DFT results

Na2YAsO4 (P2/m) by SevenNet-l3i5 (machine-learned potential) (remark: without LO-TO splitting) -> highest Γ-point phonon frequency 490 1/cm
MgLi2GeTe4 (I-4), biaxial ε_∥ = +1%, (001) plane by GGA-PBEsol (remark: without LO-TO splitting) -> highest Γ-point phonon frequency 340 1/cm
MgTe (F-43m), lattice fixed to that of MnTe by rev-vdW-DF2 (remark: without LO-TO splitting) -> highest Γ-point phonon frequency 264 1/cm; vs experiment: unstrained MgTe (phase not stated): zone-centre TO phonon 235 cm⁻¹ (300 K, Raman spectroscopy)
CdZn5S5Se (P3m1) by r²SCAN (remark: without LO-TO splitting) -> highest Γ-point phonon frequency 344 1/cm
TaGe2 (Fddd) by HSEsol (remark: without LO-TO splitting) -> highest Γ-point phonon frequency 288 1/cm
AuFe4Nb (F-43m) by MACE-MPA-0 (machine-learned potential) (remark: without LO-TO splitting) -> highest Γ-point phonon frequency 219 1/cm
CmCo2 (Fd-3m) by GGA-PBEsol (remark: not the ground state; without LO-TO splitting) -> highest Γ-point phonon frequency 274 1/cm
KRbH2I4 (I222) by HISS (remark: without LO-TO splitting) -> highest Γ-point phonon frequency 666 1/cm
BN (P-6m2), pressure: 3 GPa by rev-vdW-DF2 (remark: without LO-TO splitting) -> highest Γ-point phonon frequency 1367 1/cm; vs experiment: BN (hexagonal, AA' stacking, P63/mmc) at ambient pressure: highest zone-centre phonon 1367 cm⁻¹ (infrared spectroscopy)
Al2B3P4N (R3m) by GGA-PBEsol (remark: without LO-TO splitting) -> highest Γ-point phonon frequency 954 1/cm
La3Zn2Ga (P4/mmm), +0.75% biaxial strain in the (100) plane by r²SCAN (remark: without LO-TO splitting) -> highest Γ-point phonon frequency 117 1/cm
trigonal BaSi2 (P-3m1), under uniaxial strain of +2.4% in the [0001] direction by HSE (remark: without LO-TO splitting) -> highest Γ-point phonon frequency 413 1/cm; vs experiment: BaSi2 (orthorhombic, Pnma): highest zone-centre phonon 486 cm⁻¹ (film, Raman microscopy)
Al2GaBSb4 (P3m1) by GGA-PBEsol (remark: without LO-TO splitting) -> highest Γ-point phonon frequency 527 1/cm
CuPt2Ir (Pmmm) by LDA (remark: without LO-TO splitting) -> highest Γ-point phonon frequency 220 1/cm
RbAu3Te2 (P-3m1) by HSE (remark: without LO-TO splitting) -> highest Γ-point phonon frequency 202 1/cm
B-Ta2O5, (001)-plane biaxial strain: -1.5%, cell clamped out of plane by r²SCAN (remark: without LO-TO splitting) -> highest Γ-point phonon frequency 972 1/cm
Hg3Cd5S8 (P3m1), biaxial ε_∥ = -1%, (0001) plane by Stillinger-Weber (force field) (remark: without LO-TO splitting) -> highest Γ-point phonon frequency 383 1/cm
Lu2AsBi (R-3m) by optB88-vdW (remark: without LO-TO splitting) -> highest Γ-point phonon frequency 168 1/cm
CoCeGe3 (I4mm) by PET-OMat-S (machine-learned potential) (remark: without LO-TO splitting) -> highest Γ-point phonon frequency 292 1/cm
WPt2Se4Te2 (C2/m) by r2SCAN+rVV10 (remark: without LO-TO splitting) -> highest Γ-point phonon frequency 208 1/cm
NaGaO2 (R-3m) by vdW-DF3-opt2 (remark: doubtful; without LO-TO splitting) -> highest Γ-point phonon frequency 550 1/cm
Pd7In (Fm-3m) by GGA-PBEsol (remark: without LO-TO splitting) -> highest Γ-point phonon frequency 226 1/cm
YLiCl4 (C2/m) by HSE06+D3 (remark: without LO-TO splitting) -> highest Γ-point phonon frequency 310 1/cm
Cu2K2SSe (Amm2) by MACE-MPA-0+D3(BJ) (machine-learned potential) (remark: without LO-TO splitting) -> highest Γ-point phonon frequency 413 1/cm